Crystal, Symmetry, Case, Method, Remark, Result, experimental value
Au2PdMg4, R-3m, -, PET-OMat-S (machine-learned potential), without LO-TO splitting, highest Γ-point phonon frequency 264 cm^-1, -
Cu2Ge, Fm-3m, -, hybrid DFT (HSE06), -, electronic density of states near the Fermi level (within about 0.2 eV) 0.311 states/eV per atom; mean Fermi velocity ⟨vF⟩ 12.72 10⁵ m/s, -
Fe4PdPt3, P4mm, -, DFT-PBEsol, without LO-TO splitting, highest Γ-point phonon frequency 284 cm^-1, -
C38H52N2Se2, P-1, -, HSE06+D3, -, cell volume per atom 8.7 Å³ per atom, -
Pt7Cr, Fm-3m, -, DFT (r2SCAN), -, cell volume per atom 15.2 Å³ per atom, -
AlBN2, R3m, on the lattice of GaBN2, DFT (r2SCAN), -, mh* (harmonic average over directions) 0.626 m_0, -
Y4N2STe2, C2/m, -1.6% uniaxial strain along [001], DFT-PBEsol, -, cell volume per atom 23.1 Å³ per atom, -
CdSc2SnO6, R3, -, DFT (r2SCAN), -, elastic constant C33 233.2 GPa; elastic constant C44 65.64 GPa; VRH Poisson's ratio 0.325; longitudinal sound speed in the polycrystalline material 6.870 km s⁻¹; aggregate shear-wave velocity VS 3.502 km s⁻¹; elastic Debye temperature θD 504.6 K, -
Hg2Mg2SSe3, P3m1, -, HSE12, -, calculated lowest direct bandgap 1.271 eV, -
C16H4Cl4N4, P-1, +1% biaxial strain in the (010) plane, r2SCAN+D3(BJ)-ATM, doubtful, mh* (harmonic average over directions) 1.186 m_0, -
paraelectric NbLiO3, -, -, r2SCANh, -, calculated energy band gap 3.79 eV, "NbLiO3 (trigonal, R3c): band gap = 4.0 eV"
NiLuC2, P4/nmm, -, DFT-PBEsol, -, elastic constant C33 410.1 GPa; elastic constant C44 82.57 GPa; VRH Poisson's ratio 0.270; longitudinal sound speed in the polycrystalline material 5.797 km s⁻¹; aggregate shear-wave velocity VS 3.252 km s⁻¹; elastic Debye temperature θD 489.9 K, "NiLuC2 (monoclinic CDW superstructure, Cm): Debye temperature = 500 K (single crystal, calorimetric, low temperature specific heat)"
TiHfPb2O6, P4/mmm, P4/mmm order with 67% unlike pairs, HSE06+BSE, -, n at 589 nm including e–h interaction 2.752, -
TaK3SeTe3, Cm, Cm order with 50% unlike pairs, DFT (r2SCAN), -, calculated energy band gap 1.60 eV, -
HfFr2H6, P-3m1, -, PET-MAD-S 1.6+D3(BJ) (machine-learned potential), -, G_VRH 6.39 GPa; VRH Young's modulus 16.53 GPa; elastic constant C11 23.84 GPa; elastic constant C12 6.63 GPa; elastic constant C13 11.58 GPa; elastic constant C33 14.66 GPa, -
rocksaline WMgN2, -, -, DFT (r2SCAN), -, mh* (harmonic average over directions) 0.370 m_0; G_VRH 214.2 GPa; VRH Young's modulus 511.6 GPa; elastic constant C11 623.6 GPa; elastic constant C12 172.4 GPa, -